- triclinic Sb4Se3Te3 (P1), neutral interstitial oxygen (O(i)), 30-site supercell, all Δμ = 0 relative to the elemental phases: PBE+D3(BJ) (remark: doubtful: it includes the strain energy of another functional's geometry) energy of formation -0.7 eV
- TaNb3N4 (P-6m2), (11-20) surface, 4.4 Å film: DFT-PBEsol E_surf 2.8 J m-2
- MgCd2Hg3O6 (Cm): DFT-PBEsol crystallographic density Dx 8.171 g/cm3, average nearest-neighbor distance ⟨dNN⟩ 2.127 Å, cell length a 12.94 Å, lattice constant b 3.553 Å, unit-cell parameter c 8.572 Å, lattice angle β of the conventional cell 102.4 degrees
- orthorhombic Mo2S3Se (Pmm2), antimony substitutional on selenium (SbSe), 1 out of 4: hybrid DFT (HSE06) calculated max. energy gap near EF 0.828 eV, calculated occupied-unoccupied gap 0.000 eV [experiment: Mo2S3Se (alloy, P63/mmc): optical gap 1.79 eV (1 layer, photoluminescence)]
- orthorhombic SnNiRuSi (Pmn2_1): SevenNet-l3i5 (machine-learned potential) formation energy per atom -0.4 eV/atom
- hcp elemental magnesium: rSCAN (remark: doubtful: the k-mesh, or the interpolation on it, may be too coarse) electronic density of states near the Fermi level (within about 0.2 eV) 0.387 states/eV per atom
- monoclinic ScYN2 (C2/m): RPBE (remark: doubtful: it includes the strain energy of another functional's geometry) formation energy per atom -1.8 eV/atom
- trigonal MoSi2C3 (P3m1), neutral interstitial copper (Cu(i)), 24-site supercell, all Δμ = 0 relative to the elemental phases: DFT-PBE energy of formation 2.9 eV
- rhombohedral HgCdSeTe (R3m), (11-20) surface, t_film = 8.9 Å: revTPSS EA 4.1 eV
- TiSnSe (P3m1), (11-20) surface, 8.4 Å film: DFT (r2SCAN) electron work function 4.5 eV
- monoclinic RbSO2F (rubidium fluorosulfite) (P2_1/m), hydrogen substitutional on oxygen (HO), dopant: H, 25%: DFT (r2SCAN) cell length a 5.046 Å, lattice constant b 5.595 Å, unit-cell parameter c 6.751 Å, average distance from the dopant site to its nearest neighbor 1.372 Å, volume change per atom -3.686 %
- trigonal NbTaN (P31m): DFT (r2SCAN) formation energy per atom -1.1 eV/atom
- AsP (C2), sheet, 2 layers: HSEsol ionisation energy 4.8 eV
- double perovskite barium yttrium ruthenium oxide, hafnium substitutional on yttrium (HfY), 1 out of 4: DFT-PBEsol (remark: doubtful: the moment doesn't fit the electron count, so bands are partly filled on this k-mesh) total spin magnetic moment of the cell 7.598 μ_B, highest spin magnetic moment among all atomic sites 1.581 μ_B
- tetragonal Rh2ThSi2 (I4/mmm): DFT (r2SCAN) electronic density of states near the Fermi level (within about 0.2 eV) 0.498 states/eV per atom
- rhombohedral Nb2Ti5C3N4 (R3m): DFT (LDA) (remark: doubtful: it includes the strain energy of another functional's geometry) formation energy per atom -1.6 eV/atom